HSE06 predicts that SnHf$_3$S$_8$ (P2, monoclinic) has a theoretical band gap E$_g$ of 1.0 eV.

BLYP gives ordered Hf$_{0.5}$Ti$_{2.5}$MoGa$_2$ (C2/m, monoclinic) a theoretical band gap E$_g$ of 0.0 eV.

r2SCAN+rVV10+SOC gives Al$_4$CuCaGe$_2$ (R$\bar{3}$m, rhombohedral) (same cell size and shape as CaAuAl$_4$Ge$_2$) a theoretical band gap E$_g$ of 0.0 eV.

HSE06 gives IrTiSi (P$\bar{6}$2m, hexagonal) a theoretical band gap E$_g$ of 0.0 eV.

r2SCAN predicts that GaAl3BP5 (R3m) (-1% biaxial strain in the (0001) plane) has a theoretical band gap E$_g$ of 1.3 eV.

HSE06 gives ordered In$_{0.8}$Al$_{0.2}$P$_{0.8}$Sb$_{0.2}$ (Imm2, orthorhombic) (-0.75% axial strain in the [010] direction) a theoretical band gap E$_g$ of 1.0 eV.

HSE06 gives Mg2AsN3 (Cmc21) a theoretical band gap E$_g$ of 4.1 eV.

HSE06 predicts that Al$_3$CdRu$_2$ (Cmmm, orthorhombic) has a theoretical band gap E$_g$ of 0.0 eV.

M05-2X gives BaAs (P$\bar{6}$2m, hexagonal) (same cell size and shape as BaSb) a theoretical band gap E$_g$ of 2.7 eV.

r2SCAN+D3(BJ) gives CdAt$_2$ (R$\bar{3}$m, rhombohedral) a theoretical band gap E$_g$ of 1.9 eV.

HSE06 gives CsLi2Sb (Fm-3m) a theoretical band gap E$_g$ of 1.2 eV.

HISS gives alpha-zinc pyrovanadate (C2/c, monoclinic) (+0.75% shear deformation between [010] and [100]) a theoretical band gap E$_g$ of 4.7 eV.

HSE06 predicts that In2B4P3Sb3 (P3m1) has a theoretical band gap E$_g$ of 0.3 eV.

In experiments on ZnSe (F-43m), the band gap is 2.7 eV (p-type). HSE12s predicts that zinc blende ZnSe (F$\bar{4}$3m, cubic) (-0.5% axial strain in the [110] direction) has a theoretical band gap E$_g$ of 2.6 eV.

In experiments on unstrained AuV3 (A15, Pm-3n), the band gap is 0 eV (a metal, no gap). HSE06 predicts that A15 AuV$_3$ (under biaxial strain of +2.4% in the (001) plane, other dimensions fixed) has a theoretical band gap E$_g$ of 0.0 eV.

r2SCAN predicts that ordered CaAuAs$_{0.75}$P$_{0.25}$ (Fmm2, orthorhombic) has a theoretical band gap E$_g$ of 0.0 eV.

HISS predicts that MgSbSe$_2$I (C2/m, monoclinic) (-0.8% axial strain in the [100] direction) has a theoretical band gap E$_g$ of 2.2 eV.

Experimentally, ZnO (P63mc) has a band gap of 3.4 eV (wurtzite, 300 K). HSE06 predicts that wurtzite zinc oxide (P6$_3$mc, hexagonal) has a theoretical band gap E$_g$ of 2.5 eV.

r2SCAN gives Al$_6$CuTi (Fm$\bar{3}$m, cubic) a theoretical band gap E$_g$ of 0.0 eV.

HSE06 predicts that Y2Ni2Ga (Immm) (+1.5% biaxial strain in the (001) plane, other dimensions held) has a theoretical band gap E$_g$ of 0.0 eV.

HSE06 gives Mg4Sb2O (I4/mmm) (on the lattice of Mg4Bi2O) a theoretical band gap E$_g$ of 0.6 eV.

HSE06 gives ordered Hf$_{0.5}$Zr$_{1.5}$In (P$\bar{3}$m1, trigonal) a theoretical band gap E$_g$ of 0.0 eV.

OFR2 gives Zn$_2$Ca$_2$AsS$_2$Cl (Imm2, orthorhombic) a theoretical band gap E$_g$ of 0.7 eV.

Measurements on unstrained CuSbS2 (Pnma) find a band gap of 1.4 eV (powder, diffuse reflectance). GLLB-SC predicts that chalcostibite copper antimony disulfide ((001) biaxial strain, ε = -1.5%) has a theoretical band gap E$_g$ of 1.9 eV.